DFT results

1. tetragonal Ag5Si2Y2 (P4/mmm), lattice parameters set to Y2Pd5Si2 values: HSE06 calculated band gap 0.00 eV
2. triclinic C18H10Cl2O2S2 (P-1): HSE06+D3 calculated band gap 2.07 eV [experiment: optical gap 2.08 eV (295 K, optical spectroscopy)]
3. CuInSi2O6 (R3): evGW0@r2SCAN calculated band gap 2.34 eV
4. Co3Cu3Bi2 (Amm2): WC calculated band gap 0.00 eV
5. tetragonal Li5PSe (P4/mmm): LDA calculated band gap 1.30 eV
6. rhombohedral CuPd2Sn4 (R-3m), +3% equibiaxial strain in (11-20), other strain components zero: r2SCAN calculated band gap 0.00 eV
7. Ti2FePdBi2 (I-42d), at 2.5 GPa: HSE06 calculated band gap 1.00 eV
8. orthorhombic BaO8Sr3 (Fmmm), -2% uniaxial deformation along [001]: vdW-DF calculated band gap 1.82 eV
9. trigonal Al2As3Ga2P (P3m1): PBEsol+D3(BJ) calculated band gap 1.07 eV
10. rhombohedral AgINi2O6 (R3), biaxially strained by -2% in the (0001) plane: HISS (remark: not the ground state) calculated band gap 3.30 eV
11. tetragonal Hg2PdZr (P4/mmm): HSE06 calculated band gap 0.00 eV
12. rhombohedral Au2GaRuSc4 (R-3m): r2SCAN calculated band gap 0.00 eV
13. rhombohedral AmAs (R-3m): PBEsol+SOC (remark: not the ground state) calculated band gap 0.00 eV
14. CClP (I4mm): LDA calculated band gap 3.25 eV
15. trigonal Ba3Fe2Se9Sr (P3m1), under 6 GPa pressure: LDA (remark: not the ground state) calculated band gap 0.00 eV
16. tetragonal ZnSe (zinc(II) selenide) (I4/mmm): vdW-DF2 calculated band gap 0.00 eV [experiment: ZnSe (F-43m): band gap 2.7 eV (p-type)]
17. monoclinic As3HfNi4PTiZr (Pm), biaxially strained by +2% in the (001) plane: HSE06 calculated band gap 0.00 eV
18. hexagonal AuRhSe2 (P6_3/mmc), under +6.75% shear between [0001] and [11-20]: PBEsol (remark: doubtful: the gap is so narrow that the bands may be crossed or inverted) calculated band gap 0.03 eV
19. rhombohedral Bi2S2Se (R3m): LDA calculated band gap 0.26 eV
20. monoclinic Bi2SSb2Te5 (P2/m), biaxially strained by +1% in the (001) plane: rev-vdW-DF2 calculated band gap 0.00 eV
21. tetragonal Al5Pt4Ta (P4/mmm), lattice parameters set to TaNi4Al5 values: PBEsol calculated band gap 0.00 eV
22. monoclinic MnSe3V (P2_1/m): HSE12s calculated band gap 0.00 eV
23. tetragonal Ba2BiInO6 (P4/mmm), P4/mmm-ordered, unlike-pair fraction 67%: LDA calculated band gap 0.00 eV
24. Au2Ag6Sb (Immm): LDA calculated band gap 0.00 eV
25. La7YO12 (Pm), at 6 GPa: PBEsol calculated band gap 2.13 eV
26. tetragonal Al4PbPt (P4/mmm): BEEF-vdW calculated band gap 0.00 eV
27. rhombohedral AsCs5LiSb (R3m): LAK calculated band gap 1.15 eV
28. hexagonal NpCl3 (neptunium(III) chloride) (P6_3/m): HSE06+SOC calculated band gap 2.93 eV
29. B3 magnesium telluride: HSE06 calculated band gap 3.26 eV [experiment: band gap 3.6 eV]
30. orthorhombic AuRbTe2Zn (Cmme), +2.4% equibiaxial strain in (010), other strain components zero: HSE06 calculated band gap 2.08 eV
31. rhombohedral BaCa3Cu2Rh6 (R3m): HSE12s calculated band gap 0.00 eV
32. Te4As3PSe2 (Cm): MN12-SX calculated band gap 0.71 eV